Computed values

alpha-germanium(II) telluride (R3m, no. 160), +1.6% (11-20) biaxial strain by PBEsol => atomic volume 26.9 Å³ per atom; vs measured: unstrained GeTe (Fm-3m): volume 27.27 Å³/atom (diffraction)
ordered MoGe0.5Si1.5 (Amm2, no. 38) by SevenNet-0 (machine-learned potential) => bulk modulus B 194 GPa
WTeReSe9 (P3m1, no. 156) by PET-OMAD-S (machine-learned potential) => elastic stiffness constant C11 -14.03 GPa, elastic stiffness constant C12 160.6 GPa, elastic stiffness constant C13 17.21 GPa, elastic stiffness constant C33 42.61 GPa, elastic stiffness constant C44 17.41 GPa
Nb4VN5 (I4/mmm), +3% biaxial strain in the (100) plane by MACE-MPA-0 (machine-learned potential) => E(ε) − E(0) 18.39 meV/atom, average in-plane normal stress (+ tensile, − compressive) 9.264 GPa
K3Cl2I (P-6m2, no. 187) by MACE-MPA-0+D3(BJ) (machine-learned potential) => formation energy from the elements -2.00 eV per atom
zinc blende hafnium(IV) carbide by HSE06 => calculated E_g 0.97 eV
ordered PdNiSi0.5Ge1.5 (Pm, no. 6) by PBEsol => atomic volume 14.2 Å³ per atom
InGaAlSb3 (Cm, no. 8), Cm site ordering, fraction of unlike pairs = 57% by PBEsol (remark: doubtful: the gap is so narrow that the bands may be crossed or inverted) => calculated E_g 0.11 eV
WO3 (P-421m), +1% biaxial strain in the (001) plane by PBE (remark: doubtful) => conduction-band effective mass 0.42 m0; vs measured: unstrained WO3 (P21/c): electron mass 0.9 m_e (298 K, approximate value)
Ga2AlP3 (Cm, no. 8), Cm site ordering, fraction of unlike pairs = 39% by PET-OMAD-S (machine-learned potential) => formation energy from the elements -0.46 eV per atom
hexagonal close-packed titanium by PBEsol => elastic stiffness constant C13 82.42 GPa, elastic stiffness constant C33 199.3 GPa, elastic stiffness constant C44 41.87 GPa, Poisson's ratio ν_H in the Hill approximation 0.332, isotropic aggregate V_P 6.150 km s⁻¹, transverse elastic wave velocity in the polycrystal 3.086 km s⁻¹; vs measured: C13 69 GPa (hcp alpha, single crystal, ultrasonic), C33 180.7 GPa (α, hexagonal close-packed, single crystal, 298 K, adiabatic), C44 46.5 GPa (α (hcp), single crystal, 298 K), Poisson's ratio 0.33 (hcp), longitudinal speed of sound 6070 m/s (298 K), transverse speed of sound 3.125 km/s (polycrystal, 295 K)
WMo3Se8 (Imm2) by MACE-MPA-0 (machine-learned potential) (remark: doubtful: it includes the strain energy of another functional's geometry) => formation energy from the elements -0.61 eV per atom
B1 gallium mononitride by r2SCAN => atomic volume 9.4 Å³ per atom; vs measured: GaN (P63mc): volume 11.52 Å³/atom (diffraction)
TaNbAl6 (C2) by PBEsol => mass density 5.803 g cm⁻³, mean distance to the closest neighbouring atom 2.701 Å, a-axis length 9.347 Å, length of lattice vector b 11.47 Å, c-axis lattice parameter 7.650 Å, conventional unit cell angle β 114.2 °
YHO2 (Pnma, no. 62) by PBE => formation energy from the elements -2.66 eV per atom
Lu2YSc3O9 (P3m1), -1.5% biaxial strain in the (0001) plane by r2SCAN => strain component in the direction normal to (0001) 1.736 %